Within LDA, In₂Al₄As₃Bi₃ in P3m1 is found to have a volume of 28.7 Å³/atom.
Within SevenNet-0 (machine-learned potential), Ni₅Mn₂Sb (nickel manganese antimonide) in I4/mmm (remark: doubtful: it relaxed to a cell whose proportions differ from the given one's by over 8%) is found to have a volume of 12.6 Å³/atom.
Within MACE-MPA-0 (machine-learned potential), BaAu2AlGa in Pmm2 is found to have a volume of 23.5 Å³/atom.
monoclinic ZrO₂ in P2₁/c (-3% strain applied along the [001] axis) was studied in rigid-ion Morse (force field), where its volume equals 11.6 Å³/atom. Experiment gives unstrained ZrO2 (P21/c) a volume of 11.73 Å³/atom (298 K, diffraction).
C₄H₂N₄S₄ in C2/c was studied in LDA, where its volume equals 13.1 Å³/atom. Experiment gives it a volume of 15.05 Å³/atom (291 K, diffraction).
Within PBEsol, Ti₅Pd₂NiSi₈ (titanium palladium nickel silicide) in Pm ((001) in-plane biaxial strain of -2%) is found to have a volume of 13.8 Å³/atom.
La2NiVO6 in R-3 (at 4.5 GPa) was studied in r2SCAN, where its volume equals 11.5 Å³/atom.
Ba₂Ni₃P₃ (barium nickel phosphide) in Immm was studied in r2SCAN, where its volume equals 20.9 Å³/atom.